FeCo2Pd (space group P4mm, No. 99) by PET-OMat-S (machine-learned potential) => formation energy 0.0 eV/atom
TiAl (titanium monoaluminide) (space group P-6m2, No. 187), (11-20)-oriented surface, d_slab = 5.7 Å by DFT (PBEsol) => density of states within about 0.2 eV of the Fermi level 0.702 states/eV per atom
ferroelectric lithium metatantalate (space group R3c, No. 161), (11-20)-oriented surface, d_slab = 10.3 Å by WC (remark: doubtful: it includes the strain energy of another functional's geometry) => surface energy 1.4 J/m2
Mo3Al (space group Immm, No. 71) by DFT (PBE) => lattice constant a 3.186 Å, lattice constant b 4.420 Å, lattice constant c 8.836 Å, density 8.403 g/cm³, mean distance to the nearest neighbour 2.666 Å, shortest distance between two atoms 2.647 Å; vs experimental value: Mo3Al (Pm-3n): density = 8.619 g/cm³ (X-ray)
AuSn (space group Cmcm, No. 63), neutral tin vacancy (V_Sn), biaxial ε_∥ = -1.5% on (11-20), 32 atoms/cell by DFT (PBEsol) => mean outward shift of the defect site's first shell of neighbours 0.030 Å, largest shift of a host atom 0.155 Å
α-GeSe (space group Pnma), sheet, 2 layers by HSE06@PBE => computed smallest direct gap 1.430 eV; vs experimental value: GeSe (Pnma): smallest direct gap = 1.52 eV (nanostructure, 4 layers, diffuse reflectance)
MgZnO2 (space group R3m, No. 160), lanthanum on the magnesium site (La_Mg) (site 1 of 2), 1 of 8 replaced by DFT (PBEsol) => lattice constant a 3.291 Å, lattice constant c 31.90 Å, mean distance from the doped site to its 4 nearest neighbours 2.237 Å, change in volume per atom 4.991 %
Ta3SbO10 (space group Pm, No. 6), tungsten on the tantalum site (W_Ta) (site 3 of 3), 1 of 6 replaced by DFT (PBEsol) (remark: doubtful) => net spin moment of the cell 0.334 μB, largest spin moment on one atom 0.064 μB